Q: What does DFT (PBEsol) give for Cd3PBi [Cmme] (at 0.5 GPa)?
A: The maximum first-shell bond length around bismuth is 3.287 Å and the volumetric change is -1.048 %.

Task: estimate the DFT-LDA result for InGa2AlO6 [R3] (+0.5% uniaxial strain along [1-100]).
Answer: calculated lowest direct band-gap energy E_dir 2.823 eV

Q: What does PBE+D3(BJ) give for GeSSe [P2_1/m] (remark: doubtful)?
A: The DOS within ~0.2 eV of E_F is 0.115 states/eV per atom.

Q: What does optB88-vdW give for trigonal Se [P3221]?
A: The V/N is 26.9 Å³ per atom.
Experimentally, Se (P3221) has a volume of 27.10 Å³/atom (diffraction).

Q: What does DFT (PBE) give for NaCaIn3P4 [P-43m] (at the lattice parameters of NaSrIn3P4) (remark: without LO-TO splitting)?
A: The highest phonon wavenumber at q = 0 (without LO–TO splitting) is 326 1/cm.

Q: What does PET-MAD-S 1.6 (machine-learned potential) give for LiRuGa2 [Fm-3m]?
A: The V/N is 13.5 Å³ per atom.
Experimentally, it has a volume of 14.03 Å³/atom (diffraction).

Q: What does DFT (PBE) give for Pt2Ga3 [P-3m1]?
A: The Drude ħω_p (rms average over x, y and z) is 4.938 eV, the Drude plasma frequency for light polarized in the basal plane is 5.402 eV, the intraband plasma frequency ω_p (E ∥ c) is 3.846 eV, the ρ_0λ averaged over transport directions is 18.06 10⁻¹⁶ Ω m², the ρλ figure of merit for basal-plane transport is 15.43 10⁻¹⁶ Ω m² and the c-axis resistivity–mean free path product is 27.43 10⁻¹⁶ Ω m².

Q: What does LAK give for Zr3Se4Te2 [P-3m1]?
A: The DOS within ~0.2 eV of E_F is 0.198 states/eV per atom.

Task: estimate the PET-OMat-S (machine-learned potential) result for cubic perovskite LiNbO3 (remark: without LO-TO splitting).
Answer: highest phonon wavenumber at q = 0 (without LO–TO splitting) 531 1/cm
Experimentally, LiNbO3 (R-3) has a highest zone-centre phonon of 738 cm⁻¹ (powder, Raman scattering).

Task: estimate the DFT-LDA result for h-BN [P63/mmc] (+3% uniaxial strain along [1-100], other dimensions held).
Answer: strain energy E_s 20.56 meV per atom and σ_uniaxial (tensile > 0) 26.18 GPa

Q: What does r2SCAN meta-GGA give for Zr3Ge3N8 [R3] (+1% biaxial strain parallel to (0001))?
A: The (0001) out-of-plane strain is -0.445 %.

Q: What does DFT-LDA give for SnPb3Te4 [Pm-3m]?
A: The V/N is 31.6 Å³ per atom.

Task: estimate the MACE-MPA-0 (machine-learned potential) result for Li2AgP [P6_3/mmc].
Answer: V/N 15.8 Å³ per atom

Q: What does PBE+U give for RbMgCrF7 [Cmcm]?
A: The unit-cell parameter a is 6.300 Å, the b-axis length is 10.78 Å and the cell parameter along the c axis is 7.874 Å.

Task: estimate the PET-OMat-S (machine-learned potential) result for WTi3Si4 [Pmm2] (at 6 GPa).
Answer: V/N 14.3 Å³ per atom

Task: estimate the DFT (PBEsol) result for ordered Hf0.25Ti0.75O2 [P2] (+1% biaxial strain parallel to (001)).
Answer: calculated bandgap 2.74 eV